First-principles data

α-GeS, two-dimensional (2D) nanosheet, 1 monolayer / rev-vdW-DF2 / conduction band minimum below the vacuum level 3.52 eV; vs experimental value: GeS (Pnma): electron affinity 4.11 eV (photoemission ionisation energy minus band gap)
rhombohedral ScFeCl6 in R3, No. 146, two-dimensional (2D) nanosheet, 2L / LDA / conduction band minimum below the vacuum level 6.78 eV